DFT results

| Compound | Space group | Case | Method | Remark | Result | measured |
|---|---|---|---|---|---|---|
| Fe2CoNi | P-6m2, hexagonal | - | MEAM (force field) | - | VRH shear modulus G 70.13 GPa; aggregate Young's modulus Y (VRH) 187.7 GPa; elastic stiffness coefficient c11 291.4 GPa; elastic stiffness coefficient c12 155.8 GPa; elastic stiffness coefficient c13 127.0 GPa; elastic stiffness coefficient c33 341.1 GPa | - |
| NiZnPb2 | P-3m1, trigonal | - | PET-OMat-S (machine-learned potential) | - | VRH shear modulus G 22.03 GPa; aggregate Young's modulus Y (VRH) 58.62 GPa; elastic stiffness coefficient c11 81.25 GPa; elastic stiffness coefficient c12 37.46 GPa; elastic stiffness coefficient c13 43.46 GPa; elastic stiffness coefficient c33 115.7 GPa | - |
| MnCoPtNi | Pmmm | - | SevenNet-l3i5 (machine-learned potential) | - | VRH shear modulus G 76.83 GPa; aggregate Young's modulus Y (VRH) 197.8 GPa | - |
| BaSnS2 | R-3m | on the lattice of PbSnS2 | PET-OMat-S (machine-learned potential) | - | VRH shear modulus G 23.84 GPa; aggregate Young's modulus Y (VRH) 65.12 GPa; elastic stiffness coefficient c11 110.3 GPa; elastic stiffness coefficient c12 50.89 GPa; elastic stiffness coefficient c13 78.13 GPa; elastic stiffness coefficient c33 96.70 GPa | - |
| Ba2ZrSnO6 | P4/mmm, tetragonal | - | rigid-ion Morse (force field) | - | VRH shear modulus G 97.83 GPa; aggregate Young's modulus Y (VRH) 245.3 GPa; elastic stiffness coefficient c11 293.1 GPa; elastic stiffness coefficient c12 112.7 GPa; elastic stiffness coefficient c13 89.97 GPa; elastic stiffness coefficient c33 324.4 GPa | - |
| Hg5S3Se2 | R3m, rhombohedral | - | PET-MAD-S 1.6 (machine-learned potential) | - | VRH shear modulus G 13.18 GPa; aggregate Young's modulus Y (VRH) 36.36 GPa; elastic stiffness coefficient c11 68.73 GPa; elastic stiffness coefficient c12 44.24 GPa; elastic stiffness coefficient c13 36.65 GPa; elastic stiffness coefficient c33 80.45 GPa | - |
| TaVSe5 | Pm, monoclinic | - | PET-OMAD-S (machine-learned potential) | doubtful: it relaxed to a cell whose proportions differ from the given one's by over 8% | VRH shear modulus G 4.80 GPa; aggregate Young's modulus Y (VRH) 12.35 GPa; VRH Poisson's ratio 0.287; longitudinal sound speed in the polycrystalline material 1.776 km/s; polycrystalline shear wave velocity 0.970 km/s; Debye temperature Θ_D from the average sound velocity 104.6 K | - |
| Hg8S7Se | P3m1, trigonal | - | PET-OMat-S (machine-learned potential) | - | VRH shear modulus G 16.51 GPa; aggregate Young's modulus Y (VRH) 44.34 GPa; elastic stiffness coefficient c11 70.08 GPa; elastic stiffness coefficient c12 39.32 GPa; elastic stiffness coefficient c13 30.73 GPa; elastic stiffness coefficient c33 81.09 GPa | - |
| hafnium silicate | Cmmm, orthorhombic | - | DFT-PBE | - | VRH shear modulus G 128.9 GPa; aggregate Young's modulus Y (VRH) 327.5 GPa | HfSiO4 (I41/amd): Young's modulus = 297 GPa (powder, nanoindentation) |
| YSc3AlN5 | R3m, rhombohedral | - | MACE-MPA-0 (machine-learned potential) | - | VRH shear modulus G 131.6 GPa; aggregate Young's modulus Y (VRH) 321.2 GPa; elastic stiffness coefficient c11 369.6 GPa; elastic stiffness coefficient c12 113.9 GPa; elastic stiffness coefficient c13 84.79 GPa; elastic stiffness coefficient c33 419.0 GPa | - |
| Pd5Ni3 | Cmm2 | - | PET-OMat-S (machine-learned potential) | - | VRH shear modulus G 53.26 GPa; aggregate Young's modulus Y (VRH) 144.9 GPa; VRH Poisson's ratio 0.360; longitudinal sound speed in the polycrystalline material 4.782 km/s; polycrystalline shear wave velocity 2.233 km/s; Debye temperature Θ_D from the average sound velocity 312.4 K | - |
| LiBaBi | P-6m2 | - | DFT-PBE | - | VRH shear modulus G 18.21 GPa; aggregate Young's modulus Y (VRH) 44.33 GPa; elastic stiffness coefficient c11 57.14 GPa; elastic stiffness coefficient c12 14.54 GPa; elastic stiffness coefficient c13 9.42 GPa | - |
| Ca3Ag3PBi2 | P-6, hexagonal | - | r2SCAN+D3(BJ) | doubtful | VRH shear modulus G 32.55 GPa; aggregate Young's modulus Y (VRH) 82.80 GPa; elastic stiffness coefficient c11 96.18 GPa; elastic stiffness coefficient c12 35.59 GPa; elastic stiffness coefficient c13 44.04 GPa; elastic stiffness coefficient c33 106.4 GPa | - |
| BaAgBi | P63/mmc, hexagonal | - | WC | - | VRH shear modulus G 26.13 GPa; aggregate Young's modulus Y (VRH) 64.86 GPa; elastic stiffness coefficient c11 100.9 GPa; elastic stiffness coefficient c12 39.09 GPa; elastic stiffness coefficient c13 21.56 GPa; elastic stiffness coefficient c33 45.92 GPa | - |
| PdNi3Si4 | Pm, monoclinic | - | MACE-MPA-0 (machine-learned potential) | - | VRH shear modulus G 69.69 GPa; aggregate Young's modulus Y (VRH) 182.4 GPa | - |
| CdZnSn2O6 | R3 | - | MACE-MPA-0+D3(BJ) (machine-learned potential) | - | VRH shear modulus G 43.13 GPa; aggregate Young's modulus Y (VRH) 117.6 GPa; elastic stiffness coefficient c11 264.0 GPa; elastic stiffness coefficient c12 136.1 GPa; elastic stiffness coefficient c13 87.36 GPa; elastic stiffness coefficient c33 179.8 GPa | - |
| W2NiAl5 | P4/mmm, tetragonal | - | EAM (force field) | - | VRH shear modulus G 25.17 GPa; aggregate Young's modulus Y (VRH) 70.63 GPa; elastic stiffness coefficient c11 136.7 GPa; elastic stiffness coefficient c12 130.1 GPa; elastic stiffness coefficient c13 104.2 GPa; elastic stiffness coefficient c33 145.6 GPa | - |
| B2 rubidium fluoride | - | - | DFT-PBE | - | VRH shear modulus G 10.82 GPa; aggregate Young's modulus Y (VRH) 28.84 GPa; energy difference ΔE vs. the rock salt (B1) structure 99.65 meV atom⁻¹; VRH Poisson's ratio 0.332 | RbF (Fm-3m): shear modulus = 12.7 GPa (single crystal, Voigt-Reuss-Hill average of single-crystal constants), Poisson's ratio = 0.276 (298.15 K); RbF (NaCl structure, Fm-3m): Young's modulus = 33.35 GPa (polycrystal, 298 K, Voigt-Reuss-Hill average of single-crystal constants, from single-crystal elastic constants) |
| SrCaPCl | P4/mmm, tetragonal | - | WC | - | VRH shear modulus G 30.58 GPa; aggregate Young's modulus Y (VRH) 74.55 GPa; elastic stiffness coefficient c11 72.51 GPa; elastic stiffness coefficient c12 31.31 GPa; elastic stiffness coefficient c13 11.41 GPa; elastic stiffness coefficient c33 155.2 GPa | - |
| SnGe | F-43m, cubic | - | PET-MAD-S 1.6 (machine-learned potential) | - | VRH shear modulus G 20.51 GPa; aggregate Young's modulus Y (VRH) 54.05 GPa; energy difference ΔE with respect to the P-3m1 phase -110.6 meV atom⁻¹; VRH Poisson's ratio 0.318; empirically estimated Vickers hardness 3.097 GPa; longitudinal sound speed in the polycrystalline material 3.748 km/s | - |
| lithium bromide | F-43m, cubic | - | DFT-PBEsol | - | VRH shear modulus G 6.15 GPa; aggregate Young's modulus Y (VRH) 16.81 GPa; elastic stiffness coefficient c11 25.36 GPa; elastic stiffness coefficient c12 18.58 GPa; elastic stiffness coefficient c44 9.17 GPa | LiBr (NaCl structure, Fm-3m): Young's modulus = 37.67 GPa (polycrystal, 298 K, Voigt-Reuss-Hill average of single-crystal constants, from single-crystal elastic constants); LiBr (rock salt, Fm-3m): shear modulus = 14.7 GPa (300 K, Hill average of single-crystal elastic constants, ultrasonic pulse) |
| willemite-II silicon nitride | I-43d, cubic | - | DFT-PBE | - | VRH shear modulus G 149.4 GPa; aggregate Young's modulus Y (VRH) 374.2 GPa; elastic stiffness coefficient c11 371.8 GPa; elastic stiffness coefficient c12 192.1 GPa; elastic stiffness coefficient c44 210.0 GPa | Si3N4 (phase not stated): shear modulus = 123 GPa, Young's modulus = 304 GPa (300 K) |
| InP | R-3m | - | DFT-PBEsol | - | VRH shear modulus G 31.40 GPa; aggregate Young's modulus Y (VRH) 80.21 GPa; elastic stiffness coefficient c11 104.7 GPa; elastic stiffness coefficient c12 38.66 GPa; elastic stiffness coefficient c13 28.60 GPa | InP (F-43m): shear modulus = 34 GPa, Young's modulus = 86 GPa |
| ZrSiC2 | P63mc, hexagonal | - | PET-MAD-S 1.6 (machine-learned potential) | - | VRH shear modulus G 70.85 GPa; aggregate Young's modulus Y (VRH) 185.0 GPa; elastic stiffness coefficient c11 263.9 GPa; elastic stiffness coefficient c12 87.25 GPa; elastic stiffness coefficient c13 113.8 GPa; elastic stiffness coefficient c33 269.8 GPa | - |
| SnSi4C5 | I-4m2, tetragonal | - | PET-MAD-S 1.6 (machine-learned potential) | - | VRH shear modulus G 151.2 GPa; aggregate Young's modulus Y (VRH) 360.0 GPa; elastic stiffness coefficient c11 439.0 GPa; elastic stiffness coefficient c12 22.60 GPa; elastic stiffness coefficient c13 122.3 GPa; elastic stiffness coefficient c33 331.9 GPa | - |
| B20 AuBe | - | - | PET-OMat-S (machine-learned potential) | - | VRH shear modulus G 59.57 GPa; aggregate Young's modulus Y (VRH) 157.1 GPa; elastic stiffness coefficient c11 227.9 GPa; elastic stiffness coefficient c12 102.0 GPa; elastic stiffness coefficient c44 57.43 GPa | - |
| wurtzite SiGe | P63mc, hexagonal | - | DFT-r2SCAN | - | VRH shear modulus G 63.90 GPa; aggregate Young's modulus Y (VRH) 152.9 GPa; energy difference ΔE with respect to the Pmm2 phase 16.72 meV atom⁻¹; VRH Poisson's ratio 0.197; empirically estimated Vickers hardness 9.650 GPa | - |
| Sn6S5Se | P-3m1, trigonal | - | PET-OMAD-S (machine-learned potential) | - | VRH shear modulus G 24.75 GPa; aggregate Young's modulus Y (VRH) 65.27 GPa; elastic stiffness coefficient c11 93.06 GPa; elastic stiffness coefficient c12 35.28 GPa; elastic stiffness coefficient c13 52.08 GPa; elastic stiffness coefficient c33 74.07 GPa | - |
| Nb2CSi | R-3m, rhombohedral | - | PET-OMat-S (machine-learned potential) | - | VRH shear modulus G 36.64 GPa; aggregate Young's modulus Y (VRH) 102.9 GPa; elastic stiffness coefficient c11 250.6 GPa; elastic stiffness coefficient c12 121.7 GPa; elastic stiffness coefficient c13 164.3 GPa; elastic stiffness coefficient c33 207.2 GPa | - |
| Ru2NiAg | R-3m, rhombohedral | - | PET-OMat-S (machine-learned potential) | - | VRH shear modulus G 84.74 GPa; aggregate Young's modulus Y (VRH) 222.3 GPa; elastic stiffness coefficient c11 367.7 GPa; elastic stiffness coefficient c12 158.1 GPa; elastic stiffness coefficient c13 106.7 GPa; elastic stiffness coefficient c33 308.9 GPa | - |
| Hf2ZrMoN4 | P3m1, trigonal | - | PET-OMat-S (machine-learned potential) | - | VRH shear modulus G 120.3 GPa; aggregate Young's modulus Y (VRH) 309.3 GPa; elastic stiffness coefficient c11 377.5 GPa; elastic stiffness coefficient c12 115.7 GPa; elastic stiffness coefficient c13 185.0 GPa; elastic stiffness coefficient c33 480.5 GPa | - |
| VMoP2 | P-6m2, hexagonal | - | MACE-MPA-0 (machine-learned potential) | - | VRH shear modulus G 57.44 GPa; aggregate Young's modulus Y (VRH) 154.0 GPa; elastic stiffness coefficient c11 279.0 GPa; elastic stiffness coefficient c12 127.6 GPa; elastic stiffness coefficient c13 154.9 GPa; elastic stiffness coefficient c33 147.5 GPa | - |